Calculated properties

[optB88-vdW] Pb2Sn2S2TeSe (space group Pm), m/n superlattice, m = 1, n = 1: volume = 30.2 Å³ per atom
[DFT (PBE)] TaWSiGe (space group Pmm2), m/n superlattice, m = 1, n = 1: volume = 16.1 Å³ per atom
[DFT (PBE)] ordered In0.5Al0.5Sb (space group R3m): volume = 33.2 Å³ per atom
[MACE-MPA-0 (machine-learned potential)] Al3PSbAs (space group Pmm2), m/n superlattice, m = 1, n = 1: volume = 24.2 Å³ per atom
[PET-OMat-S (machine-learned potential)] Mg2CdAs2 (space group P-4m2): volume = 22.1 Å³ per atom
[DFT (PBE)] RbLaHf2O6 (space group Amm2): volume = 14.3 Å³ per atom
[DFT-LDA] CdZn3S2Te2 (space group P3m1): volume = 23.9 Å³ per atom
[DFT (PBEsol)] ordered In0.5Ga0.5As (space group Pmc21): volume = 25.3 Å³ per atom
[r2SCAN+D3(BJ)] HfTiSe2TeS (space group P3m1), 2 + 2 superlattice: volume = 24.0 Å³ per atom
[DFT (PBEsol)] GeSiAs2O (space group Cc): volume = 20.4 Å³ per atom
[PET-OMat-S (machine-learned potential)] NaLiNb2O6 (space group R3), m/n superlattice, m = 2, n = 2: volume = 12.0 Å³ per atom
[DFT (PBEsol)] InAlAsBi (space group Pmm2): volume = 29.7 Å³ per atom
[DFT (PBEsol)] Cs2HgPbF6 (space group P4/mmm), m/n superlattice, m = 1, n = 1: volume = 21.2 Å³ per atom
[DFT (PBE)] ordered SnS0.5Se0.5 (space group P3m1): volume = 28.6 Å³ per atom
[r2SCAN meta-GGA] Zr4C2SeS (space group P-6m2), m/n superlattice, m = 1, n = 1: volume = 16.0 Å³ per atom
[PET-OMAD-S (machine-learned potential)] K2AgAs (space group Cmcm): volume = 28.9 Å³ per atom [experimental value: K2AgAs (C2221): volume 29.86 Å³/atom (diffraction)]